rhombohedral ordered PbSe0.75Te0.25 (R3m) by evGW0@r2SCAN -> calculated band gap 1.15 eV
monoclinic Cu2ZnSnS4 (Pm) by HSE -> calculated band gap 0.41 eV
monoclinic C2H6Br2SSe (P2_1/c), at 0.5 GPa by rev-vdW-DF2 -> calculated band gap 2.21 eV
Cu4P6N12O (I-43m) by r2SCAN+D4 -> calculated band gap 0.00 eV
trigonal CaInVF6 (P312), +2% uniaxial strain along [0001] by GGA-PBEsol -> calculated band gap 0.00 eV
rhombohedral ordered GaSe0.5S0.5 (R3m), +2% biaxial strain in the (0001) plane by HSE06@PBE -> calculated band gap 1.57 eV
orthorhombic La2Ni2Au (Cmmm), -2.4% biaxial strain in the (001) plane by HSE -> calculated band gap 0.00 eV
rhombohedral Cd2BO3F (R-3c) by B3LYP -> calculated band gap 3.93 eV
monoclinic CI4 (C2/c) by B3LYP -> calculated band gap 2.33 eV
trigonal ZnGa2S4 (P-3m1), on the lattice of ZnIn2S4 by HSE06+D3 -> calculated band gap 1.11 eV
rhombohedral Sc4IrAg2Zn (R-3m), at 12 GPa by GGA-PBEsol -> calculated band gap 0.00 eV
CoPtNi2Si4 (Amm2), Amm2 order with 60% unlike pairs by HSE -> calculated band gap 0.00 eV
orthorhombic ordered CaAl1.5Ga2.5 (Amm2) by rSCAN -> calculated band gap 0.00 eV
hexagonal Mg2AgAl (P6_3/mmc), on the lattice of Mg2CuAl by HSE12 -> calculated band gap 0.00 eV
V2SiGe (Pmc21), on the lattice of Ti2SiGe by r²SCAN -> calculated band gap 0.00 eV
Ta2Sn2S7Se (P3m1), at 2 GPa by HSE12s -> calculated band gap 0.00 eV
tetragonal YTiPt6 (P4/mmm) by v2-sregTM -> calculated band gap 0.00 eV
tetragonal Ga2Al4P3Sb3 (P-4m2), -3.6% biaxial strain in the (001) plane, other dimensions held by GGA-PBEsol -> calculated band gap 0.21 eV
tetragonal TiFe2Al (P4/mmm), -0.75% biaxial strain in the (100) plane by GGA-PBEsol -> calculated band gap 0.00 eV
monoclinic LaFeC2 (Cc), on the lattice of CeFeC2 by GGA-PBEsol -> calculated band gap 0.00 eV
cubic NiCu (Pm-3m), on the lattice of IrCu by HSE -> calculated band gap 0.00 eV
rhombohedral Sc2CoCrO6 (R-3) by BEEF-vdW -> calculated band gap 0.84 eV
Zr5TeS3 (Cm) by LDA -> calculated band gap 0.00 eV
rhombohedral RbLaS2 (R-3m), on the lattice of RbLaSe2 by GGA-PBEsol -> calculated band gap 2.67 eV [experiment: RbLaS2 (R-3m): band gap 3.84 eV (doped, band edge in photoluminescence excitation)]